First-principles data

Compound	Symmetry	Case	Method	Remark	Highest Γ-point phonon frequency [1/cm]	measured
moly disulfide (MoS₂)	-	two-dimensional structure, ε_biax = -0.8% in plane	GGA-PBEsol	without LO-TO splitting	476	-
NbTeF2	P4/mmm	+2.4% biaxial strain in the (001) plane	MACE-MPA-0 (machine-learned potential)	without LO-TO splitting	313	-
AuZn	Pm-3m	on the lattice of CuZn	GGA-PBEsol	without LO-TO splitting	252	-
CaSc₂Si₂O₈	P3̄c1	-	MACE-MPA-0 (machine-learned potential)	without LO-TO splitting	1058	-
copper aluminium ditelluride (CuAlTe₂)	R3̄m	-	GGA-PBE	without LO-TO splitting	257	-
InGaSeTe	R3m	-1% equibiaxial strain in (0001)	SevenNet-0+D3(BJ) (machine-learned potential)	without LO-TO splitting	243	-
ZnGa2S2Se2	C2	-	SevenNet-l3i5 (machine-learned potential)	without LO-TO splitting	319	-
Sc3AlN4	Cmmm	-	PET-OMAD-S (machine-learned potential)	without LO-TO splitting	705	-
Sn₂AuIn	Fm3̄m	-	PET-OMat-S (machine-learned potential)	without LO-TO splitting	91	-
tellurium-I	-	-	DFT-LDA	without LO-TO splitting	124	highest zone-centre phonon 141 cm⁻¹ (Raman at room temperature)
Ga₂SeTe₂	-	two-dimensional structure	PET-OMat-S (machine-learned potential)	without LO-TO splitting	166	-
WSeTe	P6₃mc	+1.5% equibiaxial strain in (0001)	PBE+D3(BJ)	without LO-TO splitting	276	-
CsBiMo2O8	P-3m1	-	PET-OMat-S (machine-learned potential)	without LO-TO splitting	881	-
α-lithium aluminium oxide	-	+2% equibiaxial strain in (0001)	SevenNet-0 (machine-learned potential)	without LO-TO splitting	642	-
TiMo3	R-3m	-	MACE-MPA-0 (machine-learned potential)	without LO-TO splitting	260	-
ScInN₂	R3̄m	+2.4% equibiaxial strain in (0001)	PET-OMAD-S (machine-learned potential)	without LO-TO splitting	545	-